Formula & Space group & Case & Theory & Remark & Result & experimental value \\
\hline
cubic BaAuGe & P2$_1$3 & Cd-for-Au substitution (Cd$_\text{Au}$), 1/8 substitution & SOGGA & doubtful: it includes the strain energy of another functional's geometry & ΔE$_{sub}$ 0.84 eV & - \\
open-framework silicon (Si24) & Cmcm & - & r²SCAN & - & K$_0$ 84 GPa & bulk modulus 91 GPa (powder, synchrotron X-ray diffraction in a diamond anvil cell) \\
tetragonal Sr$_3$Nb$_2$O$_7$ & I4/mmm & neutral Nb vacancy (V$_\text{Nb}$), periodic cell with 24 atoms & BEEF-vdW & - & electronic density of states near the Fermi level (within about 0.4 eV) 0.425 states/eV per atom & - \\
monoclinic Li$_6$S$_2$Se & C2/m & - & PBEsol+D3(BJ) & - & calculated largest energy gap near the Fermi level 2.978 eV; calculated electronic gap between occupied and empty levels 2.978 eV & - \\
rhombohedral Pd (palladium) & R$\bar{3}$m & (0001) slab, 6.8 Å thick & HSE & doubtful & work function Φ 5.31 eV & Pd (Fm-3m): work function 4.98 eV (average value) \\
tetragonal La$_4$Cu$_2$O & I4/mmm & (1 0 0) slab, 9.8 Å thick & r2SCAN+rVV10 & - & surface energy per unit area 1.02 J/m^2 & - \\
trigonal Zr$_3$CoPtNiAl$_3$ & P3 & neutral Zr-on-Al antisite (Zr$_\text{Al}$), pure-element reservoirs, 27-atom supercell & r2SCAN+rVV10 & - & E$_{form}$ 1.70 eV & - \\
monoclinic BaMo$_2$WSe$_3$ & P2$_1$/m & - & optPBE-vdW & - & electronic density of states near the Fermi level (within about 0.4 eV) 0.503 states/eV per atom; mixing enthalpy with respect to P63/m BaMo$_3$Se$_3$ and P63/m BaW$_3$Se$_3$ -1.520 meV per atom & - \\
tetragonal AgGaSnS$_4$ & I$\bar{4}$ & Bi-for-Sn substitution (Bi$_\text{Sn}$), 1/5 substitution & r²SCAN & - & calculated largest energy gap near the Fermi level 1.108 eV; calculated electronic gap between occupied and empty levels 0.297 eV & - \\
orthorhombic Ti$_5$Ru$_6$Al & Immm & (0 0 1) slab, 12.9 Å thick & r2SCAN+SOC & - & work function Φ 4.58 eV & - \\
D022 vanadium trialuminide & - & Ta-for-Al substitution (Ta$_\text{Al}$) (site 2 of 2), 1/27 substitution & r2SCAN-L & - & electronic density of states near the Fermi level (within about 0.4 eV) 0.381 states/eV per atom & - \\
Pb2CdS3 & Immm & (100) surface, 4.0 Å film & TPSS & - & calculated smallest direct gap 2.244 eV & - \\